First-principles data

## Li3Al2H12B (space group Pnma, orthorhombic)
r2SCAN results
ε_elec from r2SCAN: 2.31

## K2Cd3As4 (space group Ibam)
r2SCAN+rVV10 results
gravimetric O2 uptake in the first step: 2.5 %

## NiCl2 (space group R-3m, rhombohedral)
PBE results
site magnetic moment (max.): 1.48 μ_B
saturation magnetization: 0.00 T
ferromagnetic stabilization energy relative to the lowest competing magnetic order: 0.0 meV per magnetic atom
experiment: ordered moment 2.11 μB (CdCl2 type, for Ni)

## CsNaH2 (space group P4/nmm)
HSE06 results
calculated E_gap: 3.7 eV

## CsFe2F6 (space group Imma)
HSE06 results
average volume per atom: 16 Å³/atom
experiment: CsFe2F6 (Pnma): volume 15.69 Å³/atom (298 K, diffraction)

## La2MoO6 (space group I-42m)
r2SCANh results
calculated E_g^dir: 4.98 eV
mass per unit volume: 5.26 g/cm³
E_compound − E_competing phases: 84 meV/atom
experiment: band gap 3.65 eV (powder, absorption edge from reflection spectrum)

## Y2TeI2 (space group R-3m, rhombohedral)
r2SCAN+rVV10 results
average volume per atom: 34 Å³/atom

## lizardite-type Co3Si2O9H4 (space group P31m, trigonal)
r2SCAN+rVV10 results
mass per unit volume: 3.57 g/cm³
E_compound − E_competing phases: 18 meV/atom
cohesion energy: 5.08 eV atom⁻¹

## Zr2Fe3Be (space group P63/mmc)
r2SCAN results
site magnetic moment (max.): 2.32 μ_B
saturation magnetization: 0.00 T
absolute spin polarisation at the Fermi level: 0.0 %
ferromagnetic stabilization energy relative to the lowest competing magnetic order: -76 meV per magnetic atom

## Cu2Mo2Ti3Zr5 (space group P4/mmm, tetragonal)
r2SCAN results
enthalpy of formation: 0.0 eV atom⁻¹

## Co5H (space group C2221, orthorhombic)
r2SCAN results
enthalpy of formation: 0.1 eV atom⁻¹

## MgCdSn (space group F-43m)
r2SCAN results
average volume per atom: 26 Å³/atom

## La2Rh (space group Pnma)
PBE results
enthalpy of formation: -0.5 eV atom⁻¹

## (Se7S)(SCl2)(SeCl2) (space group P1)
r2SCAN+rVV10 results
pressure coefficient of the highest zone-center phonon frequency: -14.50 cm⁻¹ per GPa
mode Grüneisen parameter of the highest-frequency zone-center phonon: -0.31
pressure derivative of the highest Raman-active phonon frequency: -14.50 cm⁻¹ per GPa
minimum Grüneisen parameter of zone-center modes above 50 cm⁻¹: -0.63
bulk modulus B under hydrostatic conditions: 10 GPa
ω_max(Γ) without LO-TO splitting: 464 cm^-1

## Ag2SrSiS4 (space group I-42m)
HSE06 results
calculated E_g^dir: 2.44 eV
mass per unit volume: 4.30 g/cm³
E_compound − E_competing phases: -25 meV/atom
experiment: density 4.379 g/cm³ (tetragonal, X-ray density)

## Ni3Fe3Si2 (space group R3m, rhombohedral)
r2SCAN results
average volume per atom: 11 Å³/atom

## rock-salt EuSe (space group Fm-3m, cubic)
PBE results
enthalpy of formation: -2.1 eV atom⁻¹
experiment: formation enthalpy -450.4 kJ/mol (298 K)

## Ni3Co2Mn4Mg (space group Pm, monoclinic)
r2SCAN results
enthalpy of formation: -0.2 eV atom⁻¹

## Li2FeS2 (space group C2/m)
r2SCAN results
average volume per atom: 15 Å³/atom

## Zn11Ni6La2 (space group R32, rhombohedral)
r2SCAN results
mass per unit volume: 7.96 g/cm³
cohesion energy: 3.03 eV atom⁻¹
N(E_F): 0.54 per eV per atom

## CuK2CsO2 (space group P42/m, tetragonal)
r2SCAN results
enthalpy of formation: -1.1 eV atom⁻¹

## KCaBi (space group P4/nmm)
r2SCAN+rVV10 results
mass per unit volume: 3.99 g/cm³
E_compound − E_competing phases: 9 meV/atom
cohesion energy: 2.76 eV atom⁻¹

## BiPrBa2O6 (space group P21/c, monoclinic)
PBE results
remark: 4f moments left out
magnetic moment: 0.0 μB/atom

## Cs3Sb7 (space group P63, hexagonal)
r2SCAN results
magnetic moment: 0.0 μB/atom

## CoCr5O9 (space group P-1)
r2SCANh results
magnetic moment: 0.0 μB/atom

## MnO (space group P63/mmc)
r2SCAN+U+rVV10 results
magnetic moment: 0.0 μB/atom

## Pd2LaAs2 (space group P4/nmm, tetragonal), element: La
PBEsol, harmonic results
softest optical mode frequency at q = 0 in GGA-PBEsol (negative if unstable): 32 cm^-1
highest zone-centre vibrational frequency in PBEsol neglecting LO–TO splitting: 241 cm^-1
minimum phonon wavenumber over wave vectors that double the unit cell (DFT-PBEsol, negative when imaginary): 27 cm^-1
largest imaginary phonon frequency from PBEsol (shown as negative, 0 if none): 0 cm^-1
upper edge of the PBEsol phonon spectrum: 241 cm^-1
average phonon frequency (PBEsol): 134 cm^-1

## PbSc2S4 (space group Pnma)
r2SCAN results
enthalpy of formation: -1.8 eV atom⁻¹

## SrSO4·H2O (space group C2/c)
r2SCAN results
ε_elec from r2SCAN: 2.22

## ilmenite-type MnNaCl3
r2SCAN+U results
mass per unit volume: 2.62 g/cm³
E_compound − E_competing phases: 3 meV/atom
experiment: density 2.62 g/cm³ (ilmenite type, 293 K, immersion in toluene)

## spinel Al2CdS4 (space group Fd-3m, cubic)
r2SCAN results
enthalpy of formation: -1.1 eV atom⁻¹

## Tc2Os2Sr3O12 (space group Cm, monoclinic)
r2SCAN results
magnetic moment: 0.0 μB/atom